compound & space group & case & functional & remark & result & expt. \\
\hline
WTl2Br6 & #225 & - & hybrid DFT (HSE06) & - & calculated VBM–CBM gap 0.00 eV & - \\
ZnBaC2O6 & #166 & - & r²SCAN-L & - & hole conductivity effective mass (directional harmonic mean) 1.887 m_0 & - \\
ordered W1.5Mo1.5Pt & #115 & -2.4% biaxial strain in the (001) plane & LAK & - & calculated VBM–CBM gap 0.00 eV & - \\
Al2Ga2N3P & #8 & - & PET-OMat-S (machine-learned potential) & - & ΔEf -0.64 eV per atom & - \\
C4H6N4O3S2 & #2 & - & rVV10 & doubtful & hole conductivity effective mass (directional harmonic mean) 5.554 m_0 & - \\
Al5Cu2Ta & #139 & - & DFT (r2SCAN) & - & incompressibility 133 GPa & - \\
SiH4 & #217 & - & r²SCAN+D3(BJ) & - & elastic stiffness c11 3.59 GPa; elastic stiffness c12 4.08 GPa; elastic stiffness c44 5.37 GPa & - \\
Ca4BiTe2Br & Cccm & - & DFT (PBEsol) & - & ΔEf -1.50 eV per atom & - \\
Co3PdB2 & #42 & - & DFT (PBEsol) & - & net magnetization 0.45 μB per atom & - \\
beta-V2O5 & - & - & PET-OMAD-S+D3(BJ) (machine-learned potential) & - & volume 10.9 A^3/atom & V2O5 (Pmmn): volume 12.91 Å³/atom (diffraction) \\
Al3Co6MoTi2 & #123 & - & MACE-MPA-0 (machine-learned potential) & - & ΔEf -0.43 eV per atom & - \\
SnTiS2Se2 & #8 & - & r²SCAN+D3(BJ) & - & ΔEf -0.91 eV per atom & - \\